First-principles data

PBEsol run on HfO2 (P42/nmc), +2% uniaxial strain along [001] finished: average volume per atom = 11.1 Å³ per atom [measured: unstrained HfO2 (P21/c): volume 11.53 Å³/atom (diffraction)]